With r²SCAN, we obtain for ordered Hf2Ta0.5Nb0.5Al in Amm2, orthorhombic a cell volume per atom of 19 A^3/atom. With HSE06+D3, we obtain for BONH2 in P2_1/c, monoclinic a cell volume per atom of 8 A^3/atom. When CdTe (F-43m) is measured, the volume is 34.01 Å³/atom (diffraction). Calculations on cadmium(II) telluride in Pa-3, cubic with r²SCAN+rVV10 yield a cell volume per atom of 31 A^3/atom. Calculations on ZrSb4O8 in P-4b2, tetragonal with r²SCAN+rVV10 yield a cell volume per atom of 17 A^3/atom. With r²SCAN, we obtain for CaN4 in Pnma a cell volume per atom of 13 A^3/atom. Calculations on RaAu in Pnma, orthorhombic with r²SCAN yield a cell volume per atom of 36 A^3/atom. Calculations on tungsten digermanide in I4/mmm, tetragonal with r²SCAN yield a cell volume per atom of 15 A^3/atom. With r²SCAN, we obtain for RuPtAl2 in P4/mmm, tetragonal a cell volume per atom of 14 A^3/atom. Calculations on Ba4Bi3CdO12 in R-3c with r²SCAN yield a cell volume per atom of 16 A^3/atom. With HSE06, we obtain for SrNb2O4 in Pbcm, orthorhombic a cell volume per atom of 13 A^3/atom. With r²SCAN, we obtain for Ag4Au3Zn in P4/mmm, tetragonal a cell volume per atom of 17 A^3/atom. With r²SCAN, we obtain for MgGa2N2 in P3m1, trigonal a cell volume per atom of 13 A^3/atom.